First-principles data

Compound; Symmetry; System; Theory; Remark; Calculated bandgap energy [eV]; measured
Rb2TeBr3ClI2; Cm, #8; -; AM05; -; 1.84; -
ScPtPdZn; I-4m2, #119; -; r2SCAN meta-GGA; -; 0.00; -
YZnGa3; -; (100) film, about 8 Å thick, with Al for the outermost Ga; r2SCAN meta-GGA; -; 0.00; -
LaYO4 (010); Cm, #8; 4.0 Å film; r2SCAN+D3(BJ); -; 3.75; -
WC-type VN; P-6m2; -; HSE06 hybrid DFT; -; 0.00; VN (NaCl type, Fm-3m): band gap 0 eV (a metal, no gap)
CsBi2F7; -; (100) film, about 7 Å thick (on the ordered crystal's own axes), with H for the outermost F; HSEsol; -; 4.78; -
Ta5Te2; I4/mmm, #139; -; HSE06+D3(BJ); -; 0.00; -
RuRh8; -; (100) film, about 8 Å thick ({110} on the underlying cubic axes), with Co for the outermost Rh; HSEsol; -; 0.00; -
Y4AlGa3O12; P-1, #2; -; SCAN0; -; 7.44; -
VCoSi; F-43m, #216; -; HSE06 hybrid DFT; -; 1.55; -
MnPd2O6; P-31m; -; rev-vdW-DF2; -; 0.64; -
Ag2CdGeTe2S2; C2, #5; -; HSE06 hybrid DFT; -; 1.31; -
LaOH; R-3m; (11-20) surface, 4.0 Å film; HSE06 hybrid DFT; -; 4.24; -
RhNi3 (100); I4/mmm, #139; 5.3 Å film; HSE06 hybrid DFT; -; 0.00; -
HfSn3S4Se2Te2; Cm, #8; -; r2SCAN+D3(BJ); -; 0.00; -
CrNi3S4; P-43m, #215; -; HSE06 hybrid DFT; doubtful; 0.00; -
Rb2NiCl5 (100); I4mm, #107; 14.1 Å film; PBEsol+DMFT; -; 0.49; -
Pb2SnSTeSe; Cm, #8; -; DFT-LDA; doubtful: the gap is so narrow that the bands may be crossed or inverted; 0.10; -
Cd5S2Se3; C2, #5; -; DFT-LDA; -; 0.43; -
V5Al (100); Cmmm, #65; 8.6 Å film; r2SCAN+D3(BJ)-ATM; -; 0.00; -
Mg4IrRhGe2; P-6m2, #187; -; mTASK; -; 0.00; -
FePd6Au5 (010); Cmmm, #65; 11.9 Å film; HSE06 hybrid DFT; -; 0.00; -
In4GaN5; I4/m, #87; -; HSE06 hybrid DFT; -; 1.15; Ga0.2In0.8N (alloy, P63mc): band gap 0.98 eV (film, 10 K, photoluminescence)
Co3IrSb4P4; P1, #1; -; HSE06 hybrid DFT; -; 0.59; -
C54 TiSi2; Fddd; (110) surface, 6.2 Å film; DFT (PBEsol); -; 0.00; bulk TiSi2 (face-centred orthorhombic, Fddd): band gap 0 eV (a metal, no gap)
Ga3AlPSb3; P3m1, #156; -; r2SCAN meta-GGA; -; 0.26; -
manganese tetraboride (MnB4); Pnnm, #58; (010) slab, 10.7 Å film; DFT (PBEsol); -; 0.00; -
MoPt5; P-62m; (10-10) surface, 8.3 Å film; r2SCAN meta-GGA; -; 0.00; -
Zr2TiRuN4; P21/m, #11; -; HSE06 hybrid DFT; -; 0.00; -
MnNi5 (010); Cmmm, #65; 5.2 Å film; HSEsol; -; 0.00; -
HfCu2Al; P63/mmc; (10-10) surface, 7.2 Å film; HSE03; -; 0.00; -
Hg2Sn4TeSSe4; Cmmm, #65; -; HSE06 hybrid DFT; -; 0.00; -